{"formula": "Pb4C3Ge", "sg": "P-4m2", "case": "+3% (001) biaxial strain", "xc": "revPBE+D3(BJ)", "atomic volume [Å³/atom]": 22}
{"formula": "La3ScO6", "sg": "Cm", "xc": "DFT (PBEsol)", "atomic volume [Å³/atom]": 15}
{"formula": "SnPtS2Se2", "sg": "Pm", "case": "+1.5% (001) biaxial strain", "xc": "PBE+D3(BJ)", "atomic volume [Å³/atom]": 21}
{"formula": "calcite-type ZnCO3", "case": "-1.5% (10-10) biaxial strain", "xc": "PET-OMat-S (machine-learned potential)", "atomic volume [Å³/atom]": 10, "expt.": "unstrained ZnCO3 (R-3c): volume 9.39 Å³/atom (diffraction)"}
{"formula": "InGaNAs", "sg": "R3m", "xc": "MACE-MPA-0 (machine-learned potential)", "atomic volume [Å³/atom]": 19}
{"formula": "Cd3SeTe2", "sg": "Imm2", "xc": "Stillinger-Weber (force field)", "atomic volume [Å³/atom]": 32}
{"formula": "PdNiSi2", "sg": "Pmn2_1", "case": "-2.4% (010) biaxial strain", "xc": "PET-OMAD-S (machine-learned potential)", "atomic volume [Å³/atom]": 13}
{"formula": "Li2GdLaSi3", "sg": "Cmcm", "xc": "PBE+U", "atomic volume [Å³/atom]": 20}
{"formula": "MnP-type NiSi", "sg": "Pnma", "case": "[010] axis strained uniaxially by +0.5%", "xc": "PET-MAD-S 1.6 (machine-learned potential)", "atomic volume [Å³/atom]": 12, "expt.": "unstrained NiSi (Pnma): volume 12.10 Å³/atom (diffraction)"}
{"formula": "LiAlO2", "sg": "P4_12_12", "xc": "PET-OMAD-S (machine-learned potential)", "atomic volume [Å³/atom]": 10, "expt.": "volume 10.43 Å³/atom (345 K, diffraction)"}
{"formula": "RhCo3", "sg": "P-6m2", "case": "[0001] axis strained uniaxially by +2.4%", "xc": "DFT (PBEsol)", "atomic volume [Å³/atom]": 11}
{"formula": "NiCu", "sg": "P-6m2", "xc": "PET-OMat-S (machine-learned potential)", "atomic volume [Å³/atom]": 11}